Ti3PdAl4(110) [P4/mmm, #123]
functional: r2SCAN meta-GGA
work function: 4.3 eV

ordered ZnSe0.8S0.2 [R3m, #160]
functional: HSE06 hybrid DFT
calculated band gap: 2.4 eV
measured: ZnSe0.8S0.2 (P63mc): band gap 2.84 eV (nanostructure, UV-vis absorption edge)

LiBr·H2O [Cmcm, #63]
functional: r2SCAN meta-GGA
energy of formation: -1.4 eV per atom
measured: formation enthalpy -662.4 kJ/mol for LiH2BrO (powder, 298.15 K, National Bureau of Standards evaluation of thermochemical measurements)

Hf2O [Pnnm, #58]
functional: r2SCAN meta-GGA
net moment: 0.0 μB per atom

Ga2SnTe [I-42d, #122]
functional: r²SCANh
calculated least direct gap: 0.75 eV
calculated band gap with spin-orbit coupling: 0.57 eV
density: 5.39 g/cm³
energy above competing phases: 33 meV/atom

ZnAuGaSe3 [Cm, #8]
functional: r²SCAN+rVV10
density: 6.68 g/cm³
energy above competing phases: 105 meV/atom
cohesive energy: 3.26 eV/atom
states at Fermi level: 0.01 per eV per atom

Mg3ZnSe4 [P-43m]
functional: r2SCAN meta-GGA
lattice thermal conductivity along a at 300 K by the Boltzmann equation in r2SCAN: 16.15 W/(m K)
lattice thermal conductivity along b at 300 K by the Boltzmann equation in r2SCAN: 16.15 W/(m K)
lattice thermal conductivity along c at 300 K by the Boltzmann equation in r2SCAN: 16.15 W/(m K)
free path beyond which half of the heat is carried at 300 K by the Boltzmann equation in r2SCAN: 130.3 nm
mean lattice thermal conductivity with one isotope of each element at 300 K by the Boltzmann equation in r2SCAN: 17.30 W/(m K)
share of the heat-carrying phonons' scattering that is by four-phonon collisions at 300 K by the Boltzmann equation in r2SCAN: 15.2 %

KV3O7 [C2/m]
functional: HSE06 hybrid DFT
calculated least direct gap: 1.91 eV

Cu3ZnV4O14 [P1, #1]
functional: r²SCAN+U with the gap of HSE06, with independent particles
film's extinction coefficient k at 365 nm: 0.01
film's refractive index n at 365 nm: 2.36

CuMg2InS4 [I-42m, #121]
functional: r2SCAN meta-GGA
energy of formation: -1.1 eV per atom

hexagonal V2N
functional: r2SCAN meta-GGA
ratio of the second-greatest to the greatest of the three principal plasma energies: 0.82
share of sunlight that a flat surface absorbs: 40 %
transmittance of daylight through a film 10 nm thick: 15 %
plasmonic quality −ε1/ε2 at 633 nm: 0.00
reflectance at 633 nm: 59 %
contrast of the reflectance between polarisations at 633 nm: 1 points

ilmenite-type CaSnO3
functional: r²SCAN+rVV10
lattice thermal conductivity along a at 300 K by the Boltzmann equation in r2SCAN: 14.61 W/(m K)
lattice thermal conductivity along b at 300 K by the Boltzmann equation in r2SCAN: 14.61 W/(m K)
lattice thermal conductivity along c at 300 K by the Boltzmann equation in r2SCAN: 10.15 W/(m K)
free path beyond which half of the heat is carried at 300 K by the Boltzmann equation in r2SCAN: 79.7 nm
mean lattice thermal conductivity with one isotope of each element at 300 K by the Boltzmann equation in r2SCAN: 13.33 W/(m K)
share of the heat-carrying phonons' scattering that is by four-phonon collisions at 300 K by the Boltzmann equation in r2SCAN: 3.2 %
measured: CaSnO3 (Pnma): thermal conductivity 0.0333 W/(cm K) (ceramic, 338.6 K, sample density 5.08 g/cm3, water absorption 0.57%, longitudinal heat flow), thermal conductivity 0.0333 W/(cm K) (338.6 K, specimen density 5.08 g/cm3, 0.57% water absorption)